DFT-PBEsol gives monoclinic ZnHgMg2S4 [#8] ((010) plane strained biaxially by -1.5%) a volume of 22.0 Å³ per atom.
DFT-PBEsol gives monoclinic Hg3Pt2Se2Te3 [#12] a volume of 23.4 Å³ per atom.
DFT-r2SCAN predicts that tetragonal YLaLi2S4 [#119] has a volume of 22.3 Å³ per atom.
DFT-PBEsol predicts that rhombohedral RuSr3O6 [#148] has a volume of 15.5 Å³ per atom.
DFT-PBEsol predicts that monoclinic Pb5SO8 [#14] ((001) plane strained biaxially by -1%) has a volume of 17.5 Å³ per atom. Experimentally, unstrained Pb5SO8 (P21/c) has a volume of 17.52 Å³/atom (diffraction).
DFT-r2SCAN predicts that tetragonal In5ReCe [#123] has a volume of 24.2 Å³ per atom.
DFT-PBEsol predicts that V5Pb [Cmmm] has a volume of 14.5 Å³ per atom.
EAM (force field) gives Ti4NiAg [P4/mmm] (+1% biaxial strain in the (110) plane) a volume of 16.8 Å³ per atom.